Computed values

| crystal | symmetry | system | measured | functional | result |
|---|---|---|---|---|---|
| GaAlO₃ | R32 | -2% equibiaxial strain in (0001) | GaAlO3 (alloy, R-3c): band gap 6.45 eV (film, XPS energy-loss onset) | HSE06@PBE | calculated electronic band gap 6.22 eV |
| YScAl₂N₄ | P2/m | -1% equibiaxial strain in (001) | - | optB88-vdW | volume per atom 10.6 A^3/atom |